Simulation summary

Within r2SCAN meta-GGA, YC (space group F-43m) is found to have a cell volume per atom of 20.2 Å³ per atom.

TiMnTe4 (space group C2/m) ((100) biaxial strain, ε = +0.8%) was studied in rev-vdW-DF2, where its cell volume per atom equals 26.1 Å³ per atom.

Within PET-OMat-S+D3(BJ) (machine-learned potential), GaVO4 (space group Cmcm) (+0.75% uniaxial deformation along [100]) is found to have a cell volume per atom of 11.8 Å³ per atom.

Within r2SCAN meta-GGA, Si7C3 (space group Cm) is found to have a cell volume per atom of 13.9 Å³ per atom.

Within DFT (PBEsol), HfZr4In (space group Cmmm) is found to have a cell volume per atom of 21.7 Å³ per atom.

Within rVV10, C10H22MnN4O16P4 (space group P-1) (under 2.5 GPa pressure) is found to have a cell volume per atom of 8.7 Å³ per atom. In the lab, C10H22MnN4O16P4 (P-1) at ambient pressure shows a volume of 9.59 Å³/atom (291 K, diffraction).

ZrPdAuIn (space group F-43m) was studied in MACE-MPA-0 (machine-learned potential), where its cell volume per atom equals 19.0 Å³ per atom.

ordered Sr0.5Ca0.5F2 (space group P4/mmm) was studied in DFT (PBEsol), where its cell volume per atom equals 14.6 Å³ per atom.

Within PET-OMAD-S (machine-learned potential), Zr4N5 (space group I4/m) ((001) biaxial strain, ε = +0.8%) is found to have a cell volume per atom of 12.9 Å³ per atom.

Within PET-OMAD-S (machine-learned potential), Al4BAs5 (space group I-4m2) is found to have a cell volume per atom of 20.9 Å³ per atom.

Within HSE06 hybrid DFT, Sr2V2O7 (space group C2/m) is found to have a cell volume per atom of 16.6 Å³ per atom. As measured, Sr2V2O7 (P41) has a volume of 14.50 Å³/atom (diffraction).

Within DFT (PBEsol), SrZrSe3 (space group Pnma) (+1% uniaxial deformation along [001]) is found to have a cell volume per atom of 25.0 Å³ per atom.

Within SevenNet-l3i5 (machine-learned potential), Co4Al3Ni (space group Immm) is found to have a cell volume per atom of 11.7 Å³ per atom.

AgCu2LaBi2 (space group P-3m1) was studied in MACE-MPA-0 (machine-learned potential), where its cell volume per atom equals 22.9 Å³ per atom.

Within r2SCAN meta-GGA, BaCaMnCoO5 (space group I4/mmm) is found to have a cell volume per atom of 12.4 Å³ per atom.

Within rev-vdW-DF2, PdTeI2 (space group P21/m) (remark: doubtful: this method may have relaxed the cell to another structure than the given one) is found to have a cell volume per atom of 30.7 Å³ per atom.

InCrO2 (space group C2/m) ((010) biaxial strain, ε = -1.5%) was studied in r2SCAN meta-GGA, where its cell volume per atom equals 12.4 Å³ per atom.

CoPt4Fe3 (space group I4/mmm) was studied in SOGGA (remark: not the ground state; doubtful: the cells may be in different spin or electronic states, so their differences needn't come from the stated change), where its cell volume per atom equals 13.0 Å³ per atom.

Within SevenNet-0 (machine-learned potential), TiNi4Al5 (space group P4/mmm) (-2% biaxial strain in the (001) plane) is found to have a cell volume per atom of 12.8 Å³ per atom.

Within WC, Ga2AlP3 (space group Cm) (at 2 GPa) is found to have a cell volume per atom of 20.1 Å³ per atom.

Within SOGGA, NiMoF6 (space group R-3) is found to have a cell volume per atom of 12.5 Å³ per atom.

TiNbRu2Co2 (space group Imm2) ((010) biaxial strain, ε = +0.75%) was studied in MACE-MPA-0 (machine-learned potential), where its cell volume per atom equals 14.1 Å³ per atom.

Zr2BiAs (space group R-3m) was studied in PET-MAD-S 1.6 (machine-learned potential), where its cell volume per atom equals 23.3 Å³ per atom.

CaAl2O4 (space group P21/m) was studied in SevenNet-l3i5+D3(BJ) (machine-learned potential), where its cell volume per atom equals 10.4 Å³ per atom. In the lab, CaAl2O4 (P21/c) shows a volume of 12.76 Å³/atom (diffraction).

Within GAM, Ga2Sc4N3P3 (space group P3m1) is found to have a cell volume per atom of 18.5 Å³ per atom.

C30H20 (space group P-1) (under 2 GPa pressure) was studied in r2SCAN+D4 (remark: doubtful: the cell isn't fully relaxed), where its cell volume per atom equals 8.6 Å³ per atom.

Ti3NbCoAl5 (space group P4mm) (-3% uniaxial strain along [001]) was studied in PET-OMAD-S (machine-learned potential), where its cell volume per atom equals 14.8 Å³ per atom.

Pb4SnSe2Te3 (space group I4mm) was studied in HSE06 hybrid DFT, where its cell volume per atom equals 32.3 Å³ per atom.

Cu2CoSn (space group F-43m) was studied in r2SCAN meta-GGA, where its cell volume per atom equals 13.3 Å³ per atom.

CsH (space group Pm-3m) (+1% biaxial strain in the (111) plane) was studied in PET-OMAD-S (machine-learned potential), where its cell volume per atom equals 26.3 Å³ per atom. As measured, unstrained CsH (Fm-3m) has a volume of 32.40 Å³/atom (diffraction).

Within DFT (PBEsol), RbGeO (space group I4/mmm) is found to have a cell volume per atom of 25.7 Å³ per atom.

Ti2VTe4 (space group P-1) was studied in DFT (PBEsol), where its cell volume per atom equals 22.6 Å³ per atom.